Computed values

compound	symmetry	expt.	method	result
IK₂NO₆	#146	-	r2SCAN meta-GGA	calculated min. direct gap 3.98 eV
Be₂Cl₆CsNa	#15	-	HSE06 hybrid DFT	calculated min. direct gap 7.05 eV
lead hexafluorozirconate	#13	-	HSE06 hybrid DFT	calculated min. direct gap 6.67 eV; bandgap calculated with spin–orbit coupling (SOC) 6.09 eV
F₈Sn₂Zr	#5	-	HSE06 hybrid DFT	calculated min. direct gap 5.81 eV
rhombohedral perovskite cesium triiodogermanate	-	band gap = 1.63 eV	HSE06 hybrid DFT	calculated min. direct gap 1.09 eV
gallium monoarsenide	-	band gap = 1.43 eV (zincblende)	r2SCAN meta-GGA	calculated min. direct gap 0.91 eV
Na2TaNbS4	Pmma	-	r2SCAN meta-GGA	calculated min. direct gap 1.15 eV
sodium orthotantalate	#12	-	HSE06 hybrid DFT	calculated min. direct gap 5.50 eV; density 4.49 g cm⁻³
BF₆HSr	#3	-	HSE06 hybrid DFT	calculated min. direct gap 9.99 eV
LiSrLaSe3	Imm2	-	HSE06 hybrid DFT	calculated min. direct gap 3.11 eV
Li3HgCd2Sb3	I-4m2	-	r2SCANh	calculated min. direct gap 0.61 eV; density 6.05 g cm⁻³
AgLuS₂	#160	-	r2SCAN+rVV10	calculated min. direct gap 2.49 eV